{"compound": "LiAuTa2O6", "space_group": "R3", "method": "GW (G0W0 from PBE)", "calculated lowest direct bandgap [eV]": 2.907}
{"compound": "Nb₂O₅", "space_group": "Pbam", "system": "+0.75% (010) biaxial strain", "method": "DFT-PBE", "electron band mass [m_e]": 0.98, "observed": "unstrained Nb2O5 (phase not stated): electron mass = 3 m_e (density-of-states)"}
{"compound": "MgF2", "space_group": "Pbcn", "method": "PBE0@PBE", "calculated lowest direct bandgap [eV]": 10.07, "observed": "MgF2 (P42/mnm): band gap = 12.0 eV"}
{"compound": "ScVPSb", "space_group": "P63mc", "method": "PET-MAD-S 1.6 (machine-learned potential)", "second-order elastic constant C44 [GPa]": 98.14}
{"compound": "LiNbO3", "space_group": "P21/c", "system": "+3% uniaxial strain along [010], other dimensions held", "method": "PET-MAD-S 1.6 (machine-learned potential)", "strain energy E_s [meV/atom]": 5.016, "uniaxial tensile stress (negative in compression) [GPa]": 4.404}
{"compound": "NaMn₂InTe₄", "space_group": "I4̄2m", "system": "[110] axis strained uniaxially by +3%", "method": "SevenNet-l3i5+D3(BJ) (machine-learned potential)", "volume [Å³ per atom]": 34}
{"compound": "LiAlS₂", "space_group": "P3m1", "method": "DFT (LDA)", "remark": "doubtful", "directionally averaged hole effective mass (harmonic mean) [m_e]": 0.890}
{"compound": "In₆PAs₅", "space_group": "P3m1", "system": "+2.4% (0001) biaxial strain", "method": "r2SCAN+D3(BJ)-ATM", "strain energy E_s [meV/atom]": 11.90, "average in-plane stress (σ_xx + σ_yy)/2 (tensile > 0) [GPa]": 2.739}
{"compound": "auricupride (AuCu₃)", "system": "P = 12 GPa", "method": "PW91", "density of electronic states g(E) within roughly 0.2 eV on either side of the Fermi level [states/eV per atom]": 0.251}
{"compound": "beta-LiGaO₂", "system": "+1% (010) biaxial strain", "method": "DFT-PBE", "directionally averaged hole effective mass (harmonic mean) [m_e]": 1.207, "strain energy E_s [meV/atom]": 0.990, "average in-plane stress (σ_xx + σ_yy)/2 (tensile > 0) [GPa]": 1.615}
{"compound": "ordered Sn₀.₅Si₀.₅O₂", "space_group": "Cmmm", "system": "-1% (001) biaxial strain", "method": "PBE+D3(BJ)", "calculated energy band gap [eV]": 1.9}
{"compound": "ordered TaGa₀.₅Al₀.₅", "space_group": "Cmmm", "method": "MACE-MPA-0 (machine-learned potential)", "volume [Å³ per atom]": 17}
{"compound": "MgCu2Zn3O6", "space_group": "R3", "system": "on the lattice of MgCd2Zn3O6", "method": "DFT-PBE", "density of electronic states g(E) within roughly 0.4 eV on either side of the Fermi level [states/eV per atom]": 0.473, "spin polarisation in the vicinity of the Fermi level [%]": -65.54, "maximum local spin moment [μ_B]": 0.586}
{"compound": "Al4P3As", "space_group": "Amm2", "method": "DFT (r2SCAN)", "remark": "doubtful: it includes the strain energy of another functional's geometry", "enthalpy of formation [eV atom⁻¹]": -0.7}
{"compound": "Ga₅AlAs₆", "space_group": "C222", "method": "GFN1-xTB (tight binding)", "isotropic shear modulus μ (Hill approximation) [GPa]": 27.55, "aggregate Young's modulus Y (VRH) [GPa]": 70.17}
{"compound": "2H-SiC", "method": "DFT-PBEsol", "minimum optical phonon frequency ω_min at the Γ point (imaginary modes negative) [cm⁻¹]": 253.3, "average high-frequency dielectric constant": 7.156, "mean long-wavelength refractive index": 2.675, "optical birefringence (extraordinary minus ordinary)": 0.070, "observed": "electronic permittivity = 6.84 (along c, long-wavelength limit of Cauchy fit to measured indices), refractive index = 2.6686 (2H, at 500 nm); SiC (α (4H or 6H)): size of the birefringence = 0.043 (single crystal, at 589 nm)"}